DFT results

Measurements on InNi2Mn (Fm-3m) find a = 6.07 Å (Cu2MnAl type). According to PBE, L21 InNi2Mn has a density of 8.567 g/cm³, a mean distance to the nearest neighbour of 2.624 Å, a lattice constant a of 6.061 Å and a mean distance from the Ni site to its 8 nearest neighbours of 2.624 Å. Experiment gives Pt3Sc (Pm-3m) a = 3.954 Å (Cu3Au type). At the PBE level, L12 Pt3Sc (Pm-3m, No. 221) shows a density of 16.28 g/cm³, a mean distance to the nearest neighbour of 2.832 Å, a lattice constant a of 4.006 Å and a mean distance from the Sc site to its 12 nearest neighbours of 2.832 Å. In experiments on GeO2 (phase not stated), the formation enthalpy is -131.7 kcal/mol (298 K). At the LDA level, alpha-PbO2-type GeO2 (Pbcn) (remark: doubtful: it includes the strain energy of another functional's geometry) shows a formation energy of -1.98 eV/atom. As measured, Ag2CO3 (P21/m) has a volume of 12.57 Å³/atom (diffraction). According to RPBE, Ag2CO3 (C2/m, No. 12) has a volume of 15.2 Å³/atom.